Simulation summary

As1 Sr1 [#189] was studied in r2SCAN meta-GGA, where its modulus of elasticity in shear equals 27 GPa and its E equals 66 GPa.
Within r2SCAN meta-GGA, In1 Pt1 Rb3 [#187] is found to have a calculated electronic band gap of 0.00 eV.
Within r2SCAN meta-GGA, Be2 Fe1 Si1(311) surface [#216] (remark: perhaps lowered by a distortion) is found to have a surface energy γ of 1.16 J/m^2.
Within r²SCAN0, K2HfO3 [Cmcm] is found to have a volume of 17.6 Å³ per atom.
Experiment gives Na1 O3 V1 (β, metamunirite, Pnma) a density of 2.92 g/cm³ (calculated from unit cell, X-ray). Within r2SCAN meta-GGA, Na1 O3 V1 [#161] is found to have a density ρ of 3.78 g/cc, an E_compound − E_competing phases of 64 meV atom⁻¹ and a crystal binding energy relative to isolated atoms of 5.29 eV per atom.
Within r2SCAN meta-GGA, Tc5BeSi2 [I4/mcm] is found to have an E_f of -0.37 eV per atom.
Within r2SCAN meta-GGA, B4 Ni1 V4(201) surface [#12] (NSP calculation) is found to have a surface energy γ of 3.78 J/m^2.
Experiment gives Mn2Sn (P63/mmc) a volume of 15.23 Å³/atom (diffraction). Mn2Sn [P31m] was studied in r2SCAN meta-GGA, where its volume equals 17.9 Å³ per atom.
Within r2SCAN meta-GGA, the (130) surface of MgTi2N3 [Immm] is found to have a surface energy γ of 1.34 J/m^2.
Within HSE06 hybrid DFT, Ge4 O9 Ra1 [#188] is found to have an E_f of -1.95 eV per atom.
When Ga1 P1 (F-43m) is measured, the thermal conductivity is 0.77 W/(cm K) (cubic, 300 K). Within r2SCAN meta-GGA, Ga1 P1 (temperature: 300, grain: 20) is found to have a largest principal value of the r2SCAN BTE lattice thermal conductivity tensor at room temperature of 102.25 W m⁻¹ K⁻¹, a direction-averaged phonon thermal conductivity of the isotopically pure crystal at room temperature from the Boltzmann transport equation with r2SCAN of 113.20 W m⁻¹ K⁻¹, a four-phonon contribution to the total scattering rate of heat-carrying phonons at room temperature (BTE, r2SCAN) of 14.7 %, a phonon mean free path at 50% cumulative lattice thermal conductivity at room temperature (BTE, r2SCAN) of 733.9 nm, a r2SCAN-BTE κl ∥ a at room temperature of 102.25 W m⁻¹ K⁻¹ and a phonon thermal conductivity along b at room temperature from r²SCAN Boltzmann transport calculations of 102.25 W m⁻¹ K⁻¹.
O1 Sb2 Se2 [#12] was studied in HSE06+D3, where its volume equals 22.1 Å³ per atom.
Within r²SCAN, for the best-conducting or the mean polarisation, Ba2 N1 Na3 [#164] (remark: above a zero of ε1 at 2.30 eV that is too damped to count) is found to have an energy of the first plasmon for the polarisation of highest conductivity or averaged over polarisations of 5.15 eV.
Within r²SCAN+rVV10 with the gap of HSE06, with independent particles, La16As2O16Te3Se2 [C2/m] is found to have a film k at 193 nm of 1.19 and a n_film(193 nm) of 2.27.
Cd1 Ge6 Te7 [#160] was studied in HSE06 hybrid DFT, where its calculated minimum direct band gap equals 1.13 eV.
NaSrMg [P3m1] was studied in r2SCAN meta-GGA, where its modulus of elasticity in shear equals 9 GPa and its E equals 23 GPa.
ordered In₁.₅Al₀.₅O₃ [#148] (carriers: electrons) was studied in PBEsol, with the gap widened to HSE06's, where its electronic dielectric constant with a scissor shift to the HSE06 band gap equals 3.9 and its static permittivity εs (HSE06-corrected band gap) equals 10.7.
Hf9 O32 Sn5 Ti2 [#3] was studied in r2SCAN meta-GGA, where its incompressibility equals 195 GPa.
Within r2SCAN meta-GGA, Cs4 F10 Mg3 [#64] is found to have a calculated electronic band gap of 7.35 eV.
Within time-dependent r²SCAN, Ir1 Os1 Re8 [#38] is found to have an energy of the dominant peak in the electron energy-loss spectrum from time-dependent DFT of 29.2 eV.
Within HSE06, on the structure from r²SCAN, F1 O2 V1 [#9] is found to have a HSE06 electronic dielectric constant of 3.78.
Hf3 Mg1 S6 [#12] was studied in r²SCAN+rVV10, where its lowest plasma energy ħω_p over all polarisations equals 1.90 eV, its ratio of the second-largest to the largest principal plasma energy equals 0.99, its solar absorptance of a flat surface equals 62 %, its luminous transmittance in daylight (10 nm film) equals 89 %, its plasmonic quality factor −ε1/ε2 at 633 nm equals 0.00 and its optical reflectance for 633 nm light equals 10 %.
(PH4)Br·3HF [R3] was studied in HSE06 hybrid DFT, where its calculated electronic band gap equals 6.24 eV.
Within r2SCAN meta-GGA, Ca1 N3 O3 Sb1 Ta2(101̄1) surface [#146] (remark: perhaps lowered by a distortion) is found to have a surface energy γ of 0.99 J/m^2.
Within the Boltzmann equation for a metal (on r²SCAN's electron-phonon coupling, with PBEsol's spin-orbit correction), Pd2 Rh1 Th1 [#123] (spin-orbit: if heavy) is found to have a phonon contribution to the electrical resistivity at room temperature at the r2SCAN level, with any spin-orbit coupling (SOC) correction included of 13.10 μΩ cm, a minimum over directions of the phonon-limited resistivity ρ at room temperature (r2SCAN, with SOC correction if any) of 12.61 μΩ cm, a r2SCAN electrical resistivity anisotropy ratio (max/min, including any SOC correction) of 1.13, an electronic mean free path ℓ at room temperature from r²SCAN, with any spin–orbit coupling correction included of 15.2 nm, a Drude transport lifetime τtr at room temperature of 20.1 fs and a r2SCAN resistivity of a square wire of width 8 nm at room temperature, including any spin-orbit correction of 21.0 μΩ cm.
Within Boltzmann equation in the hybrid HSE06, Al2 Bi1 Mo2 O12 Sm1 [#7] is found to have a wave-like tunneling fraction of κL at room temperature from the Boltzmann transport equation with HSE06 of 22.50 %, a lattice thermal conductivity anisotropy ratio κ_max/κ_min at room temperature (BTE, HSE06) of 1.33, a smallest principal value of the HSE06 BTE lattice thermal conductivity tensor at room temperature of 2.72 W m⁻¹ K⁻¹, a mode-averaged phonon linewidth normalized by frequency at room temperature with the HSE06 hybrid functional of 2.3 % and an orientation-averaged phonon thermal conductivity at room temperature calculated with the HSE06 hybrid functional of 3.07 W m⁻¹ K⁻¹.
As1 Ge1 Li1 Mg1 Mn2 [#99] was studied in r2SCAN meta-GGA, where its modulus of elasticity in shear equals 35 GPa and its E equals 88 GPa.
Within HSE06 hybrid DFT, Au1 Hg1 K1 Sn1 Te4 [#5] is found to have a calculated minimum direct band gap of 1.45 eV.
Within r2SCAN meta-GGA, Ba1 Nb3 O6 [#189] is found to have an incompressibility of 124 GPa.
B9 Be1 Nb1 Ti1 Zr3 [#156] was studied in r2SCAN meta-GGA, where its density ρ equals 5.83 g/cc, its E_compound − E_competing phases equals 43 meV atom⁻¹, its crystal binding energy relative to isolated atoms equals 6.81 eV per atom and its DOS(EF) equals 0.11 per eV per atom.
Sc4Rh7As6 [Im-3m] was studied in r2SCAN meta-GGA, where its volume equals 15.9 Å³ per atom.
Hg2 Ni3 O8 Sb1 [#96] was studied in r²SCAN+U, where its calculated minimum direct band gap equals 0.60 eV.